Computed values

Within PET-OMat-S (machine-learned potential), CoBiS (space group Pmn21) (remark: without LO-TO splitting) is found to have a highest phonon wavenumber at q = 0 (without LO–TO splitting) of 318 cm⁻¹.
Mg2ScAg (space group P4/mmm) was studied in LDA (VWN), where its density of electronic states g(E) within roughly 0.4 eV on either side of the Fermi level equals 0.748 states/eV per atom.
Within rev-vdW-DF2, NiAs-type AuSn is found to have a density of electronic states g(E) within roughly 0.2 eV on either side of the Fermi level of 0.341 states/eV per atom and a Fermi-surface average of vF of 11.39 10⁵ m/s.
Within PET-OMat-S (machine-learned potential), BaMn2P2 (space group P-3m1) is found to have a formation energy of -0.60 eV atom⁻¹.
Within DFT-PBEsol, LaYO2H2 (space group P-4m2) (1:1 superlattice) is found to have an electron effective mass m* of 0.60 mₑ.
MgAl2Se4 (space group I-42m) was studied in DFT-PBEsol, where its compression modulus equals 39 GPa.
Sr2Ca4TeSe4S (space group C2) was studied in PET-MAD-S 1.6 (machine-learned potential), where its compression modulus equals 48 GPa.
IrCu7 (space group P4/mmm) was studied in PET-OMAD-S (machine-learned potential), where its lowest q = 0 optical phonon frequency ν_opt (minus sign if imaginary) equals 110.1 cm⁻¹.
Within r2SCAN-L, Hf5TiS6 (space group P-62m) is found to have a V/N of 16.8 Å³/atom.
InAl2As3 (space group I-4m2) was studied in MACE-MPA-0 (machine-learned potential) (remark: without LO-TO splitting), where its highest phonon wavenumber at q = 0 (without LO–TO splitting) equals 333 cm⁻¹.
Mo2WAl (space group Fm-3m) was studied in r2SCAN-L, where its V/N equals 15.5 Å³/atom.
β-Be3N2 (+2.4% equibiaxial strain in (0001), other strain components zero) was studied in DFT-r2SCAN, where its lowest q = 0 optical phonon frequency ν_opt (minus sign if imaginary) equals 216.8 cm⁻¹.
IrRu (space group Pm-3m) was studied in MACE-MPA-0 (machine-learned potential), where its formation energy equals 0.59 eV atom⁻¹.
Within DFT-PBEsol, Hg7SeTe6 (space group R3m) is found to have a compression modulus of 43 GPa.
Within CHGNet 0.3.0+D3(BJ) (machine-learned potential), chalcopyrite CuGaSe2 (space group I-42d) (+1.6% uniaxial strain along [100], other dimensions held) (remark: without LO-TO splitting) is found to have a highest phonon wavenumber at q = 0 (without LO–TO splitting) of 190 cm⁻¹. Experiment gives unstrained CuGaSe2 (I-42d) a highest zone-centre phonon of 257 cm⁻¹ (polarised infrared reflectivity).
BaAgSeF (space group P4/nmm) (+1% uniaxial strain parallel to [100]) was studied in PET-OMAD-S+D3(BJ) (machine-learned potential) (remark: without LO-TO splitting), where its highest phonon wavenumber at q = 0 (without LO–TO splitting) equals 266 cm⁻¹.